| Formula | Space group | Case | Method | Result | observed |
|---|---|---|---|---|---|
| monoclinic BiCuP2Se6 | C2/c | - | HSE06+D3 | volume 23.4 Å³ per atom | BiCuP2Se6 (P-31c): volume = 24.57 Å³/atom (293 K, diffraction) |
| Hf2Ta4Rh7Sb6As | P1 | - | r²SCAN | net moment 0.00 μB per atom | - |
| cubic TaNbWOs | F-43m | - | r²SCAN | shear modulus 137 GPa; Young's modulus 352 GPa | - |
| Sr8Sb5Br | I-4 | - | r²SCAN+rVV10 | energy of formation -1.42 eV per atom | - |
| monoclinic Sc4TaC4 | C2/m | (0 1 0)-oriented surface | r²SCAN | work function 2.72 eV | - |
| orthorhombic Ag2SiSe3 | Cmc2_1 | - | r²SCAN+rVV10 | net moment 0.00 μB per atom | - |
| monoclinic TiO2 (titania) | C2/m | - | r²SCAN | calculated least direct gap 2.92 eV | TiO2 (anatase, I41/amd): smallest direct gap = 3.98 eV (experiment quoted from earlier work) |
| hexagonal Nb3P2N2 | P-6m2 | - | r²SCAN | density 6.70 g/cm³; energy above competing phases 206 meV/atom; cohesive energy 5.99 eV/atom; states at Fermi level 0.28 per eV per atom | - |